HfWN (P31m); SevenNet-0 (machine-learned potential); incompressibility 260 GPa
monoclinic Ge2Se3Sn2Te3 (Cm); PET-OMat-S (machine-learned potential); incompressibility 26 GPa
wurtzite CSi, B4-type starting model; non-SCC DFTB (tight binding); incompressibility 195 GPa; vs experiment: CSi (phase not stated): bulk modulus 214 GPa (ceramic, armour-grade tile, density 3.155 g/cm3, ultrasonic)
trigonal Hg2MgSe6Zn3 (P31m); PET-OMat-S+D3(BJ) (machine-learned potential); incompressibility 54 GPa
tetragonal Ga2Li2Sr (I4/mmm); PET-OMat-S (machine-learned potential); incompressibility 32 GPa
α-OSn (P4/nmm), Cmce symmetry prior to optimization; DFT (LDA); incompressibility 46 GPa; vs experiment: bulk modulus 35 GPa (powder, energy-dispersive X-ray diffraction under pressure)
rhombohedral Ge4NiPd (R-3m); PET-OMat-S (machine-learned potential); incompressibility 94 GPa
rhombohedral AlBi2Ga (R3m), using the GaAlSb2 cell parameters; PET-OMat-S (machine-learned potential); incompressibility 61 GPa
hexagonal C2SiTa (P63mc); PET-MAD-S 1.6 (machine-learned potential); incompressibility 207 GPa
GaLuO3 (R-3); r2SCAN+D4; incompressibility 195 GPa
zinc-blende InP (F-43m); PET-OMAD-S (machine-learned potential); incompressibility 63 GPa; vs experiment: bulk modulus 71.1 GPa
rhombohedral AlGa2ScSe6 (R3); DFT (LDA); incompressibility 79 GPa